How well do first-principles methods describe La2SeH4 (R-3m)?

Lattice constant a: calculated: DFT-PBEsol 4.005 Å | measured: 4.054 Å (powder, 310 K, in situ neutron diffraction)
Lattice constant c: calculated: DFT-PBEsol 22.28 Å | measured: 22.609 Å (powder, 310 K, in situ neutron diffraction)